r2SCAN+rVV10 gives V6GaAs (F4_132, No. 210) a maximum phonon frequency ω_max at the Gamma point (no NAC) of 285 1/cm.
DFT (r2SCAN) gives scandium monotelluride (Fm-3m, No. 225) a compression modulus of 68 GPa.
DFT (PBEsol) gives ScMgAu2 (Fm-3m, No. 225) a phonon-limited resistivity along the most conductive direction at room temperature, including spin-orbit coupling of 18.23 μΩ-cm, a ratio of the largest to the smallest principal resistivity with spin-orbit coupling (SOC) of 1.00, a ρ_ph(77 K) from Ziman's formula (SOC included) of 4.01 μΩ-cm, a phonon-limited (1/ρ)(dρ/dT) at room temperature (with SOC) of 0.344 % per K, a Drude momentum relaxation time at room temperature including spin–orbit interaction of 7.5 fs and a Drude plasma frequency ω_p from PBEsol with SOC of 5.99 eV.
r2SCAN+rVV10 predicts that the In5AsP4(210) surface (I-4, No. 82) has a valence band maximum below the vacuum level of 5.35 eV.
DFT (r2SCAN) predicts that CaIrH3 (Cmcm, No. 63) has a magnetization M of 0.00 Bohr magnetons per atom.
r2SCAN+rVV10 predicts that MgCd2GeTe2Se2 (R3m, No. 160) has a cell volume per atom of 28.9 Å³/atom.
DFT (r2SCAN) predicts that Fe2Cr3O12 (P2_1/c, No. 14) has a max. atomic moment of 3.83 μB, a magnetisation μ_0M of 0.00 T and an energy by which FM order is favored over the best competing order of -18 meV per magnetic atom.
linear response in r2SCAN gives AlB2-type scandium diboride (spin-orbit: if heavy) an EPC constant λ of 0.32.
r2SCAN+rVV10 predicts that Cs8AuTl6In5 (P63/m) has a magnetization M of 0.00 Bohr magnetons per atom.
DFT (r2SCAN) gives Fe2Co (P-3m1, No. 164) a shear modulus G of 114 GPa and a Young's modulus (Y) of 287 GPa.
As measured, CsAu (Pm-3m) has a volume of 38.60 Å³/atom (293 K, diffraction). DFT (r2SCAN) gives cesium auride (Fm-3m, No. 225) a cell volume per atom of 48.1 Å³/atom.
Experimentally, SnSe2 (trigonal, P-3m1) has an electron mass of 0.4 m_e. HSE06 with spin-orbit coupling where it matters, over all directions predicts that tin diselenide (R-3m, No. 166) (carriers: electrons) has an electron band mass of 0.34 m_0.